Simulation summary

crystal & space group & case & measured & functional & remark & result \\
\hline
In2AlAsSb2 & P3m1 & +2% biaxial strain in the (0001) plane & - & r2SCAN+rVV10 & - & cell volume per atom 32 A^3/atom \\
VSnS4 & P3m1 & - & - & PET-OMat-S+D3(BJ) (machine-learned potential) & - & cell volume per atom 20 A^3/atom \\
InAlO3 & R32 & - & - & PBE & - & lowest zone-centre optic mode frequency (negative when imaginary) 141.7 1/cm \\
rhombohedral Al$_2$NP & #160 & -0.75% biaxial strain in the (0001) plane & - & PBE & - & strain energy per atom 1.248 meV/atom; average in-plane stress (tensile positive) -1.622 GPa \\
orthorhombic silver(I) sulfide & #63 & -0.5% biaxial strain in the (001) plane & unstrained Ag2S (P21/c): volume 18.90 Å³/atom (diffraction) & MACE-MPA-0 (machine-learned potential) & doubtful: it relaxed to a cell whose proportions differ from the given one's by over 8% & cell volume per atom 23 A^3/atom \\
hexagonal In$_3$Y$_2$Mg$_3$ & #187 & - & - & PBEsol & - & cell volume per atom 26 A^3/atom \\
tetragonal CrV$_4$N$_5$ & #87 & on the lattice of Ti4CrN5 & - & r²SCAN & - & nearest-neighbor distance averaged over all atoms 2.057 Å; mean V-site bond distance (CN = 6) 2.119 Å \\
monoclinic Ta$_3$Al$_2$C$_5$ & #12 & - & - & PET-MAD-S 1.6 (machine-learned potential) & - & lowest zone-centre optic mode frequency (negative when imaginary) 141.0 1/cm \\
rhombohedral Al$_2$Cu$_4$Ni & #160 & +1.5% biaxial strain in the (0001) plane & - & PET-OMat-S (machine-learned potential) & - & strain energy per atom 3.896 meV/atom; average in-plane stress (tensile positive) 3.244 GPa \\
monoclinic Ni$_2$BaAs$_2$ & #12 & +2% biaxial strain in the (001) plane & - & PBE & - & average DOS within approximately ±0.2 eV of the Fermi level 0.756 states/eV per atom; strain energy per atom 5.440 meV/atom; average in-plane stress (tensile positive) 2.287 GPa \\
rock-salt lithium chloride & - & - & volume 17.00 Å³/atom (diffraction) & PBE+D4 & - & cell volume per atom 17 A^3/atom \\
rhombohedral ordered In$_{0.5}$Ga$_{0.5}$Se & #160 & - & - & optB88-vdW & - & Voigt–Reuss–Hill shear modulus 15.41 GPa; Young's modulus E in the Hill approximation 39.23 GPa; elastic stiffness constant C$_{11}$ 67.07 GPa; elastic stiffness constant C$_{12}$ 22.06 GPa; elastic stiffness constant C$_{13}$ 12.91 GPa; elastic stiffness constant C$_{33}$ 40.23 GPa \\
rhombohedral SrSiSb & #146 & - & - & PBE+SOC & - & calculated energy band gap 0.0 eV \\
rhombohedral Zr$_2$Hf$_2$C$_3$N & #166 & -0.5% biaxial strain in the (0001) plane & - & r²SCAN & - & average DOS within approximately ±0.2 eV of the Fermi level 0.140 states/eV per atom; strain energy per atom 1.229 meV/atom; average in-plane stress (tensile positive) -2.943 GPa \\
trigonal ordered Sn$_{0.5}$Si$_{0.5}$C & #156 & - & - & PBEsol & - & ΔE$_f$ 0.9 eV atom⁻¹ \\
TiTaCr2C2 & P4mm & - & - & SevenNet-0 (machine-learned potential) & - & Voigt–Reuss–Hill shear modulus 80.37 GPa; Young's modulus E in the Hill approximation 219.4 GPa; elastic stiffness constant C$_{11}$ 341.6 GPa; elastic stiffness constant C$_{12}$ 259.0 GPa; elastic stiffness constant C$_{13}$ 198.5 GPa; elastic stiffness constant C$_{33}$ 440.2 GPa \\
tetragonal AlY$_2$InN$_4$ & #115 & - & - & PBEsol & doubtful: the gap is so narrow that the bands may be crossed or inverted & calculated minimum direct band gap 0.797 eV \\
orthorhombic Sc$_2$CdS$_4$ & #39 & - & - & PBE & doubtful & m$_e$* 1.36 m0 \\
orthorhombic CoRhRuTa & #47 & -3% uniaxial strain along [010] & - & PBEsol & - & average DOS within approximately ±0.2 eV of the Fermi level 0.865 states/eV per atom; mean Fermi velocity ⟨v$_F$⟩ 3.976 10⁵ m/s; strain energy per atom 9.555 meV/atom; axial stress under uniaxial loading (tensile positive) -7.597 GPa \\
tetragonal HfGeN$_2$ & #123 & - & - & PBEsol & - & ΔE$_f$ -0.7 eV atom⁻¹ \\
monoclinic Al$_2$GaN$_2$P & #4 & +3% uniaxial strain along [100] & - & HSE06@PBE & - & calculated energy band gap 3.5 eV \\
MgZn2-type Ru$_2$Zr & - & - & - & AM05 & - & ΔE$_f$ -0.4 eV atom⁻¹ \\
trigonal zirconium(IV) molybdate & #164 & +1.5% biaxial strain in the (0001) plane, other dimensions held & - & HSE06@PBE & - & calculated minimum direct band gap 4.955 eV \\
orthorhombic SnTi$_2$O & #65 & - & - & PBEsol & - & average DOS within approximately ±0.2 eV of the Fermi level 0.394 states/eV per atom; mean Fermi velocity ⟨v$_F$⟩ 3.784 10⁵ m/s \\